Computed values

[r2SCAN meta-GGA] Pt3Ni2La [P6/mmm]: volume = 16.8 Å³/atom
[r2SCAN meta-GGA] MgLaGe [Cmcm]: volume = 28.8 Å³/atom
[HSEsol] BeZnMgTe3 [Cc]: volume = 27.3 Å³/atom
[r2SCAN meta-GGA] MgFe6Ge6 [P6/mmm]: volume = 13.8 Å³/atom; vs experiment: volume 13.76 Å³/atom (diffraction)
[r2SCAN meta-GGA] ZrIr2Pt [P4/mmm]: volume = 15.7 Å³/atom
[r2SCAN meta-GGA] AlYBr6 [P-1]: volume = 40.7 Å³/atom
[r2SCAN meta-GGA] BaZr6Nb2Sb4S24 [P-31m]: volume = 29.5 Å³/atom
[r2SCAN meta-GGA] CsRh3O6 [P-4]: volume = 15.0 Å³/atom
[r2SCANh] Pr4Sr3O9 [P-3m1]: volume = 16.6 Å³/atom
[r2SCAN meta-GGA] SnSi2O6 [C2]: volume = 14.0 Å³/atom
[HSE06 hybrid DFT] Ac2O3 [P-3m1]: volume = 18.2 Å³/atom; vs experiment: volume 18.16 Å³/atom (diffraction)
[r2SCAN meta-GGA] Al2SrS4 [Cccm]: volume = 28.4 Å³/atom